DFT results

SrCO3 (#44) by MACE-MPA-0 (machine-learned potential) (remark: without LO-TO splitting) => highest zone-center phonon frequency 1395 cm-1; vs lab value: SrCO3 (Pnma): highest zone-centre phonon 1546 cm⁻¹ (298 K, Raman spectroscopy)
Sr2MnO3 (#71), under uniaxial strain of -1% in the [010] direction by rigid-ion Morse (force field) (remark: doubtful: it relaxed to a cell whose proportions differ from the given one's by over 8%; without LO-TO splitting) => highest zone-center phonon frequency 600 cm-1
Pb4SnTe5 (#166), -2% (0001) biaxial strain by MACE-MPA-0 (machine-learned potential) (remark: without LO-TO splitting) => highest zone-center phonon frequency 142 cm-1
SnGe2O6 (#46), keeping the SnSi2O6 lattice by HSE06 (remark: without LO-TO splitting) => highest zone-center phonon frequency 1067 cm-1
LaVO4 (#88) by PBEsol (remark: without LO-TO splitting) => highest zone-center phonon frequency 835 cm-1; vs lab value: LaVO4 (P21/c): highest zone-centre phonon 882 cm⁻¹ (single crystal, polarized Raman)
Cu3AsTe4 (#121), under uniaxial strain of +1% in the [100] direction by PBEsol (remark: without LO-TO splitting) => highest zone-center phonon frequency 196 cm-1
Li3AuCl4 (R3m) by LDA (remark: without LO-TO splitting) => highest zone-center phonon frequency 471 cm-1
TiTaMnNi (F-43m), +1% biaxial strain in the (001) plane, other dimensions held by PBEsol (remark: without LO-TO splitting) => highest zone-center phonon frequency 253 cm-1
Zn5SSe4 (#160), +2.4% (11-20) biaxial strain by r2SCAN (remark: without LO-TO splitting) => highest zone-center phonon frequency 302 cm-1
TlMgGaI2Br4 (C2), on the lattice of TlMgInI2Br4 by r2SCAN (remark: without LO-TO splitting) => highest zone-center phonon frequency 228 cm-1
AgAu3Br3I (Cm) by HSE06 (remark: without LO-TO splitting) => highest zone-center phonon frequency 231 cm-1
Rh2In2Sn (#164), +3% equibiaxial strain in (0001), other strain components zero by HSE06 (remark: without LO-TO splitting) => highest zone-center phonon frequency 181 cm-1